{"compound": "triclinic Al₃MgSiN₅", "space_group": "P1, No. 1", "method": "r2SCAN", "mean atomic volume [Å³ per atom]": 10.5}
{"compound": "rhombohedral calcium titanium fluoride CaTiF₆", "space_group": "R-3, No. 148", "method": "r2SCAN+U", "mean atomic volume [Å³ per atom]": 16.5, "experimental value": "CaTiF6 (R-3m): volume 16.99 Å³/atom (diffraction)"}
{"compound": "orthorhombic radium titanium rhenium oxide Ra₂TiReO₆", "space_group": "Cmm2, No. 35", "method": "r2SCAN+U", "mean atomic volume [Å³ per atom]": 13.5}
{"compound": "orthorhombic strontium zirconium selenide SrZrSe₃", "space_group": "Pnma, No. 62", "method": "r2SCAN+rVV10", "mean atomic volume [Å³ per atom]": 25.8}